Q: What does DFT (PBEsol) give for Ca3InN3 (Cmcm)?
A: The formation energy from the elements is -0.7 eV/atom.

Task: estimate the DFT (r2SCAN) result for Pb6SnSe2Te5 (I4mm).
Answer: formation energy from the elements -0.5 eV/atom

Task: estimate the hybrid DFT (HSE06) result for La3AuZn2 (P4/mmm) (remark: doubtful: it includes the strain energy of another functional's geometry).
Answer: formation energy from the elements -0.5 eV/atom

Task: estimate the PET-OMAD-S (machine-learned potential) result for Sr2Sn2Se3S (Cm).
Answer: formation energy from the elements -1.3 eV/atom

Q: What does DFT (PBEsol) give for LaRhIn (P-62m)?
A: The formation energy from the elements is -0.7 eV/atom.

Q: What does DFT (PBEsol) give for La4AgPdNi6As8 (I-42m)?
A: The formation energy from the elements is -0.9 eV/atom.

Task: estimate the DFT (r2SCAN) result for Zr4NiZn3 (P4/mmm).
Answer: formation energy from the elements -0.3 eV/atom

Q: What does SCAN give for Ca2AgInSe4 (I-42m) (remark: doubtful: it includes the strain energy of another functional's geometry)?
A: The formation energy from the elements is -1.2 eV/atom.

Q: What does DFT (PBEsol) give for Pd3Au4Cu (C2/m)?
A: The formation energy from the elements is -0.1 eV/atom.

Task: estimate the optB88-vdW result for Sc3Ni4Ge2Si2 (Immm) (remark: doubtful: it includes the strain energy of another functional's geometry).
Answer: formation energy from the elements -0.8 eV/atom

Task: estimate the AM05 result for AgPtAu2Al4 (P21) (remark: doubtful: it includes the strain energy of another functional's geometry).
Answer: formation energy from the elements -0.4 eV/atom

Q: What does optB86b-vdW give for TiPd (P21/m) (remark: doubtful: it includes the strain energy of another functional's geometry)?
A: The formation energy from the elements is -0.6 eV/atom.

Task: estimate the DFT (PBEsol) result for Nb5S2 (I4/mmm).
Answer: formation energy from the elements -0.6 eV/atom

Q: What does r²SCAN+rVV10 give for Ba2V2O7 (C2/m)?
A: The formation energy from the elements is -3.0 eV/atom.

Q: What does hybrid DFT (HSE06) give for IrNiGe2 (Pmc21) (remark: doubtful: it includes the strain energy of another functional's geometry)?
A: The formation energy from the elements is -0.4 eV/atom.

Q: What does SevenNet-0 (machine-learned potential) give for NbTi2Te6 (C2/m) (remark: doubtful: it includes the strain energy of another functional's geometry)?
A: The formation energy from the elements is -0.7 eV/atom.

Task: estimate the DFT (LDA) result for Mg2Ge (P-62m).
Answer: formation energy from the elements -0.2 eV/atom
In the lab, Mg2Ge (Fm-3m) shows a formation enthalpy of -103 kJ/mol (least negative of the published measurements).

Task: estimate the DFT (r2SCAN) result for KAgCl3 (C2/c).
Answer: formation energy from the elements -1.2 eV/atom

Task: estimate the r²SCAN+SOC result for ZrW2MoN2 (P4mm) (remark: doubtful: it includes the strain energy of another functional's geometry).
Answer: formation energy from the elements -0.2 eV/atom

Task: estimate the DFT (r2SCAN) result for HfTi4C5 (I4/mmm).
Answer: formation energy from the elements -1.0 eV/atom

Q: What does mBEEF give for CaHfV2O8 (I-4m2) (remark: doubtful: it includes the strain energy of another functional's geometry)?
A: The formation energy from the elements is -3.1 eV/atom.

Task: estimate the PET-OMat-S (machine-learned potential) result for Ba2PN3 (Cmcm).
Answer: formation energy from the elements -0.8 eV/atom

Q: What does DFT (r2SCAN) give for PbSi2Ge3 (C2221)?
A: The formation energy from the elements is 0.1 eV/atom.

Q: What does DFT (r2SCAN) give for Na3HClF (C2/m)?
A: The formation energy from the elements is -1.7 eV/atom.

Q: What does DFT (PBEsol) give for Sn4PSe3 (I4/mmm)?
A: The formation energy from the elements is -0.3 eV/atom.

Q: What does PET-OMat-S (machine-learned potential) give for CaTl3 (Pm-3m)?
A: The formation energy from the elements is -0.3 eV/atom.

Task: estimate the r²SCAN+rVV10 result for YBi3O4Se2 (Amm2).
Answer: formation energy from the elements -1.7 eV/atom

Task: estimate the MS1 result for Cu4CoSnSiS7 (P1) (remark: not the ground state; doubtful: it includes the strain energy of another functional's geometry).
Answer: formation energy from the elements -0.4 eV/atom

Task: estimate the hybrid DFT (HSE06) result for Sc3In2Al3N8 (P3m1).
Answer: formation energy from the elements -1.1 eV/atom

Q: What does MACE-MPA-0 (machine-learned potential) give for PdPt3Ni6 (Pm)?
A: The formation energy from the elements is 0.0 eV/atom.

Q: What does DFT (r2SCAN) give for Cu3AuAg6 (C2)?
A: The formation energy from the elements is 0.1 eV/atom.

Q: What does r²SCAN+D3(BJ)+SOC give for Bi3InSb2Te9 (Cm) (remark: doubtful: it includes the strain energy of another functional's geometry)?
A: The formation energy from the elements is -0.2 eV/atom.